Calculated properties

Formula  Space group  System  experimental value  Functional  Remark  Result
C1 Ge4 Pb1 Si4  Imm2  +2% biaxial strain in the (001) plane  -  DFT-LDA  -  mean atomic volume 20.0 Å3/atom
rhombohedral LiNbO₃  R3c  -  optical gap 3.83 eV (optical absorption)  GW (G0W0 from PBE)  -  calculated energy band gap 5.02 eV
Nb1 S5 Se3 W3  P3m1  -  -  optB88-vdW  -  density of states within about 0.4 eV of the Fermi energy 0.244 states/eV per atom
Ga2 In1 O6 Sc1  R3  -3% biaxial strain in the (0001) plane  -  GGA-PBEsol  -  calculated direct band gap 3.104 eV
ordered Zn₀.₇₅Hg₀.₂₅Te  Amm2  Ima2 order  -  MACE-MPA-0 (machine-learned potential)  -  relative energy vs. P4̄3m ordering 1.553 meV per atom
Mo1 Nb1 Ta1 W5  R3m  -  -  r²SCAN  -  mean atomic volume 16.4 Å3/atom
Co1 Ru1 Ta1 Ti1  P4mm  -  -  GGA-PBEsol  -  E_form -0.39 eV per atom
fluorite-type CoSi₂  Fm3̄m  -1.2% uniaxial strain along [111]  unstrained CoSi2 (Fm-3m): volume 12.87 Å³/atom (diffraction)  DFT-LDA  -  mean atomic volume 12.2 Å3/atom
Ba3PbTa2O9  P-3m1  -  -  GGA-PBEsol  -  mean atomic volume 15.7 Å3/atom
Al1 Ga2 In1 O6  Cm  -  -  SevenNet-l3i5 (machine-learned potential)  without LO-TO splitting  highest-frequency Γ mode without LO–TO splitting 730 cm^-1
Ga1 N1  -  +1.5% biaxial strain in the (11-20) plane  -  GGA-PBE  -  strain energy Es 5.039 meV per atom; ⟨σ∥⟩ (tension positive) 5.413 GPa
Lu1 O8 Ta2 Y1  C2  -  -  SevenNet-l3i5 (machine-learned potential)  -  mean atomic volume 12.3 Å3/atom